With DFT (r2SCAN), we obtain for LuAlF6 (Imma, no. 74) a net magnetic moment μ of 0.0 μB per atom.
Calculations on zinc-blende InP (F-43m, no. 216) with DD-r2SCANH with spin-orbit coupling yield a difference between the lowest direct and fundamental band gaps (E_dir − E_g) in DD-r2SCANH of 0.00 eV.
Calculations on BaCaTi2N4 (P4/nmm, no. 129) with DFT (r2SCAN) yield a heat of formation of -1.6 eV atom⁻¹.
Calculations on Ba2PdH4 (P21/m) with hybrid DFT (HSE06) yield a theoretical energy band gap of 1.9 eV.
Calculations on Ca2GeSiN4 (Pc, no. 7) with G0W0 from r2SCAN, before the exciton yield a theoretical fundamental gap from G0W0 without electron–hole interaction of 5.10 eV.
Calculations on Ba3FeTa2O9 (P-3m1, no. 164) with a test of r2SCAN+U's magnetic order (no splitting calculated) yield an average altermagnetic spin splitting (HSE06) of 0.000 eV.
Calculations on double perovskite Y2NiMnO6 with r2SCAN+U yield a cell volume per atom of 11 Å^3/atom.
With hybrid DFT (HSE06), we obtain for RbLi(NO3)2 (Cm, no. 8) a theoretical minimum vertical gap between the valence and conduction bands of 4.69 eV.
Calculations on Li3Co2VO6 (C2, no. 5) with r2SCAN+U yield a maximum local moment m_max of 2.57 Bohr magnetons, a magnetization of 0.00 T and an energy of the lowest non-ferromagnetic order relative to the ferromagnetic state of -2 meV per magnetic atom.
With DFT-PBE, we obtain for AgFe2VO6 (C2, no. 5) a cell volume per atom of 17 Å^3/atom.
With r2SCAN+rVV10, we obtain for KAgBr3 (C2/m, no. 12) a heat of formation of -1.0 eV atom⁻¹.
Calculations on BaIn2P2 (P21/m, no. 11) with r2SCAN+rVV10 yield a cell volume per atom of 27 Å^3/atom. In experiments on it, the volume is 26.92 Å³/atom (90 K, diffraction).
Calculations on Sr4AuN2Cl (P2/m, no. 10) with hybrid DFT (HSE06) yield a theoretical minimum vertical gap between the valence and conduction bands of 1.65 eV.
With r2SCAN+rVV10, we obtain for AcPoCl (Pnma) a shear elastic modulus of 26 GPa and a modulus of elasticity in tension of 67 GPa.
With r2SCAN0, we obtain for SiO2 (I4/mcm, no. 140) a theoretical minimum vertical gap between the valence and conduction bands of 8.72 eV and a theoretical density of 2.62 g/cc. Measurements on SiO2 (P42/mnm) find an optical gap of 8.75 eV (single crystal, 290 K, optical absorption threshold). Measurements on SiO2 (amorphous, fused quartz fiber) find a density of 2.2 g/cm³.
Calculations on Mn2OSe (P-4m2, no. 115) with a study of an altermagnet's splitting in HSE06 (with r2SCAN's k-mesh correction) yield an average altermagnetic spin splitting (HSE06) of 0.463 eV.
Calculations on CsLuI4 (I41/a, no. 88) with HSEsol yield a theoretical minimum vertical gap between the valence and conduction bands of 4.94 eV, a theoretical density of 4.45 g/cc and an energy relative to competing phases of 117 meV/atom.
Calculations on Mn2O3 (R-3, no. 148) with hybrid DFT (HSE06) yield a heat of formation of -1.8 eV atom⁻¹. In the lab, Mn2O3 (phase not stated) shows a formation enthalpy of -971 kJ/mol (298 K).
Calculations on Li7Ni2Rh5B4 (Cmmm, no. 65) with DFT (r2SCAN) yield a net magnetic moment μ of 0.0 μB per atom.
With DFT (r2SCAN), we obtain for Rb2BaPa2O7 (I4/mmm, no. 139) a cell volume per atom of 19 Å^3/atom.
Calculations on MgFeO2 (C2/m, no. 12) (double counting: following, kelvin: 600) with PBEsol+DMFT at 600 K, paramagnetic yield an E_g (DMFT, paramagnetic) of 3.1 eV, a largest persistent on-site moment along one axis in the paramagnetic DMFT solution of 3.9 Bohr magnetons and a largest DMFT instantaneous local moment m_inst along the spin quantisation axis of 3.88 Bohr magnetons.
Calculations on CdNiCrO4 (Imma, no. 74) with r2SCAN+U yield a heat of formation of -1.6 eV atom⁻¹.
With HSE06+D3, we obtain for NOCl (Pnma, no. 62) a theoretical energy band gap of 3.5 eV.
Calculations on MnGeF6 (R-3) with DFT-PBEsol yield a net magnetic moment μ of 0.0 μB per atom.